{"compound": "CaCo2Ge2", "space_group": "I4/mmm, tetragonal", "method": "SCAN", "DOS near E_F (about ±0.2 eV) [states/eV per atom]": 0.355}
{"compound": "Bi2CaMn", "space_group": "P4/nmm, tetragonal", "system": "(100) in-plane biaxial strain of +1.2%", "experiment": "unstrained Bi2CaMn (P4/nmm): ordered moment = 3.68 μB (single crystal, for Mn, 50 K, single-crystal neutron diffraction)", "method": "LDA", "DOS near E_F (about ±0.2 eV) [states/eV per atom]": 0.294, "maximum local spin moment [Bohr magnetons]": 4.146}
{"compound": "As2In4NSb", "space_group": "Pmm2, orthorhombic", "method": "GGA-PBEsol", "DOS near E_F (about ±0.2 eV) [states/eV per atom]": 0.171}
{"compound": "CoNbPdY", "space_group": "Amm2, orthorhombic", "system": "P = 6 GPa", "method": "LDA", "DOS near E_F (about ±0.2 eV) [states/eV per atom]": 0.735, "average v_F [10⁵ m/s]": 3.154}